Computed values

## Si (C2/m)
DFT (PBE) results
V/N: 21.2 Å³ per atom
lab value: Si (Fd-3m): volume 20.02 Å³/atom (diffraction)

## NiPt7GeSi7 (Pm)
r2SCAN meta-GGA results
V/N: 14.9 Å³ per atom

## FeB-type LaSi (Pnma)
PET-MAD-S 1.6 (machine-learned potential) results
V/N: 25.5 Å³ per atom
lab value: volume 25.16 Å³/atom (diffraction)

## tetradymite-type Sb2SeTe2 (R-3m)
PET-OMat-S+D3(BJ) (machine-learned potential) results
V/N: 30.0 Å³ per atom
lab value: volume 30.32 Å³/atom (302 K, diffraction)

## In4AlGa3S3Se5 (Pm)
DFT-LDA results
V/N: 25.0 Å³ per atom

## PbSiGe2 (I-42d)
r2SCAN meta-GGA results
V/N: 25.8 Å³ per atom

## diamond-cubic Ge
r2SCAN meta-GGA results
V/N: 22.9 Å³ per atom
lab value: volume 22.63 Å³/atom (298 K, diffraction)

## Ni (Fm-3m)
EAM (force field) results
V/N: 10.9 Å³ per atom
lab value: volume 10.94 Å³/atom (293 K, diffraction)

## CdZn2SeTe2 (P3m1)
PET-MAD-S 1.6 (machine-learned potential) results
V/N: 28.6 Å³ per atom

## LaPtGe (I41md)
PET-OMat-S (machine-learned potential) results
V/N: 23.4 Å³ per atom

## H4CdZnO4 (P2/m)
rev-vdW-DF2 results
V/N: 9.1 Å³ per atom

## Al (I4/mmm)
DFT (PBEsol) results
V/N: 16.2 Å³ per atom
lab value: Al (Fm-3m): volume 16.41 Å³/atom (diffraction)

## Li6SbAs (R-3m)
SevenNet-0 (machine-learned potential) results
V/N: 15.8 Å³ per atom

## Si4Sn3Ge (P-43m)
PET-OMat-S (machine-learned potential) results
V/N: 26.4 Å³ per atom

## Al3In (I4/mmm)
DFT (PBEsol) results
V/N: 18.6 Å³ per atom

## Ga4TeSeS2 (Cm)
r²SCAN+D3(BJ) results
V/N: 24.4 Å³ per atom

## Hg2SSe (Pmc21)
Stillinger-Weber (force field) results
V/N: 26.6 Å³ per atom

## AlRe3 (Fm-3m)
DFT-LDA results
V/N: 14.2 Å³ per atom

## ZrNI (R-3m)
PBE+D3(BJ) results
V/N: 20.6 Å³ per atom

## WSSe (R3m)
PBE+D3(BJ) results
V/N: 18.5 Å³ per atom

## Sb3GaSe4Te2 (Cm)
rev-vdW-DF2 results
V/N: 27.8 Å³ per atom

## GeSiP2 (Cm)
PET-OMat-S+D3(BJ) (machine-learned potential) results
V/N: 19.5 Å³ per atom

## YNbO4 (P2/c)
DFT (PBEsol) results
V/N: 12.0 Å³ per atom
lab value: YNbO4 (C2/c): volume 12.22 Å³/atom (diffraction)

## PtNiCuAl2 (P3m1)
SevenNet-0 (machine-learned potential) results
V/N: 14.8 Å³ per atom